DFT results

According to r²SCAN, Al<sub>7</sub>N<sub>2</sub>P<sub>3</sub>As<sub>2</sub> [R3m] has a ΔH<sub>f</sub> of -0.65 eV/atom.

At the GGA-PBEsol level, TiTa<sub>2</sub>NiSi<sub>4</sub> [Pmm2] shows an average volume per atom of 14.3 A^3/atom.

At the HSE level, V3NiO8 [Cm] shows a largest local spin magnetic moment μ<sub>spin</sub> of 1.715 Bohr magnetons.

According to GGA-PBEsol, HgZn2Te3 [Cm] (Imm2 order) has an average volume per atom of 29.8 A^3/atom.

At the HSE06+D3 level, C4H16B5NO11 [P1] (+1.5% biaxial strain in the (001) plane) shows a largest B–ligand distance in the first coordination shell of 1.481 angstrom.

At the PET-OMAD-S (machine-learned potential) level, Mg3Cu2Zn [Cmmm] shows a ΔH<sub>f</sub> of -0.07 eV/atom.

At the RPA@r2SCAN level, AgBiTe<sub>2</sub> [R3m] (remark: doubtful: it includes the strain energy of another functional's geometry) shows a ΔH<sub>f</sub> of 0.03 eV/atom.

According to r²SCAN, RhSn<sub>2</sub> [I4/mcm] (-1% biaxial strain in the (001) plane) has an average volume per atom of 19.5 A^3/atom. In experiments on unstrained RhSn2 (I4/mcm), the volume is 19.25 Å³/atom (diffraction).

According to GGA-PBEsol, Pu<sub>3</sub>Ge [P4mm] has a Debye characteristic temperature from elastic data of 192.3 K.

At the r²SCAN level, PtZnPb2O6 [R3] (R3 order with 68% unlike pairs) shows a computed band-gap energy of 0.00 eV.

At the vdW-DF-cx level, MnCo<sub>4</sub>Ge<sub>6</sub> [I-42m] (remark: doubtful: it includes the strain energy of another functional's geometry) shows a ΔH<sub>f</sub> of -0.19 eV/atom.

At the GGA-PBEsol level, Sr<sub>2</sub>CaZr<sub>3</sub>O<sub>9</sub> [Pm] shows a CBM effective mass of 0.74 m_e.

At the LC-ωPBE level, C<sub>2</sub>H<sub>6</sub>O<sub>2</sub> [P2<sub>1</sub>2<sub>1</sub>2<sub>1</sub>] shows a computed direct band gap of 13.35 eV.

According to DD-RSH-CAM, Li<sub>8</sub>SnSiO<sub>8</sub> [Amm2] has a computed band-gap energy of 7.50 eV.

At the r2SCAN+D3(BJ) level, C<sub>16</sub>H<sub>4</sub>Br<sub>4</sub>N<sub>4</sub> [P-1] (+3.6% biaxial strain in the (100) plane) (remark: doubtful) shows a CBM effective mass of 2.59 m_e.

At the GGA-PBEsol level, Fe<sub>4</sub>IrIn<sub>5</sub> [P4/mmm] shows a net magnetic moment μ of 0.79 μB/atom.

According to HSE, Ca<sub>3</sub>CuN<sub>2</sub>O [P4/mmm] (+2% uniaxial strain along [001]) has a computed band-gap energy of 0.00 eV.

At the LAK level, delafossite CuAlO2 [R-3m] (-2% uniaxial strain along [0001]) shows an E<sub>strained</sub> − E<sub>unstrained</sub> of 7.377 meV/atom and a stress along the uniaxial loading direction (positive for tension) of -11.17 GPa.

According to r2SCAN+SOC, Mg<sub>2</sub>Sc<sub>2</sub>Pd<sub>3</sub>Pt<sub>9</sub> [Cm] (Cm order with 42% unlike pairs) (remark: doubtful: it includes the strain energy of another functional's geometry) has a ΔE relative to the I4/mmm configuration of -0.667 meV/atom.

At the HSE level, Mg<sub>2</sub>AgAlTe<sub>4</sub> [I-42m] (-0.5% biaxial strain in the (100) plane) shows a computed direct band gap of 2.638 eV, a m<sub>h</sub>* (harmonic average over directions) of 0.477 m_e, an E<sub>strained</sub> − E<sub>unstrained</sub> of -0.089 meV/atom and an avg. in-plane stress (+ = tension) of -0.232 GPa.

At the GGA-PBEsol level, BaAg<sub>2</sub>MnTe<sub>4</sub> [I222] shows an average volume per atom of 29.3 A^3/atom.

At the PBEsol+DMFT level, FeSi [P21/c] (+0.8% uniaxial strain along [100]) shows a highest long-lived on-site d-electron moment in the paramagnetic (PM) phase of 0.440 Bohr magnetons, a highest instantaneous on-site magnetic moment of the d electrons of 1.683 Bohr magnetons and a quasiparticle mass enhancement of 1.559.

At the SCAN level, ordered Ta<sub>0.5</sub>Nb<sub>0.5</sub>O<sub>2</sub> [Pmn2<sub>1</sub>] (remark: doubtful: it includes the strain energy of another functional's geometry) shows a ΔH<sub>f</sub> of -2.82 eV/atom.

At the DFT-LDA level, SnGe<sub>4</sub>C [Cm] shows a density of states within about 0.2 eV of the Fermi energy of 0.099 states/eV per atom.